First-principles data

orthorhombic Al5P3As2 (Imm2) was studied in vdW-DF3-opt2, where its mean atomic volume equals 22 Å3/atom.
Within MS-B86bl, orthorhombic Cu2In (Cmcm) (at 8 GPa) is found to have a mean atomic volume of 14 Å3/atom.
Within GFN1-xTB (tight binding), h-BN (P63/mmc) (+0.5% uniaxial strain along [11-20]) is found to have a mean atomic volume of 9 Å3/atom. In experiments on unstrained BN (P63/mmc), the volume is 9.04 Å³/atom (diffraction).
trigonal Ba3SrTaNbO9 (P3m1) was studied in hybrid DFT (HSE06), where its mean atomic volume equals 16 Å3/atom.
monoclinic MgBi2O6 (C2/m) was studied in r2SCAN+D3(BJ), where its mean atomic volume equals 13 Å3/atom.
Within optB86b-vdW, hexagonal Mg2IrAl3 (P6_3/mmc) is found to have a mean atomic volume of 17 Å3/atom.
NbIrPb (F-43m) was studied in DFT-LDA, where its mean atomic volume equals 20 Å3/atom.
cubic Mo6SiAs (Pm-3) was studied in r2SCAN-L, where its mean atomic volume equals 15 Å3/atom.
tetragonal Ti3Zn (I4/mmm) was studied in DFT (PBEsol), where its mean atomic volume equals 16 Å3/atom.
tetragonal Zr2Co (I4/mmm) was studied in N12, where its mean atomic volume equals 18 Å3/atom. When Zr2Co (I4/mcm) is measured, the volume is 18.62 Å³/atom (diffraction).
tetragonal NaAg4Br5 (I4/mmm) (+0.8% biaxial strain in the (001) plane) was studied in GFN1-xTB (tight binding), where its mean atomic volume equals 25 Å3/atom.
tetragonal CuAl3P2Se2 (P-4m2) (+2% biaxial strain in the (001) plane) was studied in PET-OMat-S+D3(BJ) (machine-learned potential), where its mean atomic volume equals 21 Å3/atom.
cubic Ti6ZnSi (Pm-3) was studied in PET-OMAD-S (machine-learned potential), where its mean atomic volume equals 15 Å3/atom.
Within MACE-MPA-0 (machine-learned potential), Y2N (R-3m) is found to have a mean atomic volume of 21 Å3/atom.
orthorhombic Ta5Mo3 (Cmmm) was studied in r2SCAN+SOC, where its mean atomic volume equals 17 Å3/atom.
Within BEEF-vdW, Ag4Zn (Immm) is found to have a mean atomic volume of 18 Å3/atom.